## Mg5AsP7 [Cm]
ωB97X results
calculated minimum direct band gap: 5.629 eV

## In2TeS [Pmn21]
DFT (PBEsol) results
formation energy: -0.36 eV/atom

## HfZr2SiO8 [I-42m], at 5 GPa
r2SCAN meta-GGA results
dilatation ΔV/V: -2.038 %

## K2ZnGeCl6 [R3], -1.5% biaxial strain in the (10-10) plane
PET-OMAD-S (machine-learned potential) results
softest optical mode frequency at q = 0 (negative if unstable): 39.36 1/cm

## Li2SnSe3 [Imm2]
DFT (PBEsol) results
volume: 25.1 Å³/atom
expt.: Li2SnSe3 (Cc): volume = 25.08 Å³/atom (173 K, diffraction)

## HfZrSe2Te2 [C2/m]
r2SCAN+rVV10 results
formation energy: -1.27 eV/atom

## RuGe [R-3m]
r2SCAN meta-GGA results
calculated density: 9.005 g cm⁻³
mean nearest-neighbour distance: 2.511 Å
a: 4.142 Å
cell parameter along the c axis: 12.94 Å
average Ru-site bond length (7 nearest neighbors): 2.553 Å

## sodium hexafluorotantalate (NaTaF6) [Fm-3m]
PBEsol+D3(BJ)-ATM results
volume: 18.2 Å³/atom

## InSbSSe2 [P3m1], +1.5% shear strain between [11-20] and [1-100]
DFT-LDA results
remark: without LO-TO splitting
ω_max(Γ): 226 1/cm

## Sc2TiTe4 [Cmmm]
DFT (PBEsol) results
bulk modulus K: 52 GPa

## Sn2ZrS4Te2 [P3m1]
r2SCAN+rVV10 results
calculated energy gap: 0.00 eV

## Sb2InGaS6 [R3]
WC results
remark: doubtful: the cell and its end members may not have kept one structure
mixing energy relative to SbInS3 and SbGaS3 in the R3c structure: 4.368 meV/atom

## InGa4Sb5 [R3m], +1.2% isotropic strain within the (0001) plane
DFT (PBEsol) results
calculated energy gap: 0.00 eV

## Pb7S3Se4 [R3m]
PET-OMAD-S (machine-learned potential) results
G_VRH: 23.60 GPa
VRH Young's modulus: 61.16 GPa
C11: 80.68 GPa
C12: 27.04 GPa
C13: 42.24 GPa
C33: 65.29 GPa

## GaAl2BSb4 [P3m1]
DFT (PBEsol) results
Debye characteristic temperature from elastic data: 284.6 K

## In2GaAlSb2As2 [P1]
r2SCAN meta-GGA results
harmonic mean of the directional hole effective masses: 0.093 m₀
ω_max(Γ) of the simulation cell: 338.1 1/cm
mixing energy relative to In2GaAlAs4 and In2GaAlSb4 in the I-4 structure: 15.02 meV/atom

## Zr8SnGe3 [I4mm]
r2SCAN meta-GGA results
average DOS within approximately ±0.4 eV of the Fermi level: 0.706 states/eV per atom
ω_max(Γ) of the simulation cell: 257.3 1/cm
mixing energy relative to Zr2Ge and Zr2Sn in the P4/nmm structure: 18.00 meV/atom

## lutetium tantalate (LuTaO4) [Cmc21]
DFT (PBEsol) results
me*: 1.69 m₀

## Sr3CaGa2 [P4/mmm]
r2SCAN meta-GGA results
average DOS within approximately ±0.2 eV of the Fermi level: 0.687 states/eV per atom
directionally averaged bare plasma frequency: 3.711 eV
Drude ħω_p (ab-plane component): 3.958 eV
c-axis Drude plasma frequency: 3.159 eV
orientationally averaged ρλ figure of merit: 20.64 10⁻¹⁶ Ω m²
basal-plane ρλ: 19.66 10⁻¹⁶ Ω m²

## W2IrRh [P4/mmm]
RPA@r2SCAN results
formation energy: -0.22 eV/atom

## PbTe [P63/mmc], +1.6% uniaxial strain along [11-20], other dimensions held
GFN1-xTB (tight binding) results
E_strain: 2.444 meV/atom
longitudinal stress in uniaxial tension (+) or compression (−): 1.675 GPa

## HfTaNb2Ge2 [I4mm]
PBEsol+DMFT results
long-time d-shell moment in the paramagnet (maximum over sites): 0.079 μ_B
largest unscreened (instantaneous) d-shell local moment: 1.696 μ_B
quasiparticle mass enhancement factor m*/mb: 1.037

## Cd2Mn2SeTe3 [P3m1], on the lattice of Cd2Zn2SeTe3
HSE06 hybrid DFT results
highest spin moment of any atom: 4.528 μ_B

## FeCo [Amm2]
PBEsol+SOC results
remark: doubtful
net magnetization: 0.09 μ_B/atom
expt.: FeCo (Pm-3m): saturation moment per atom = 2.5 μB (0 K)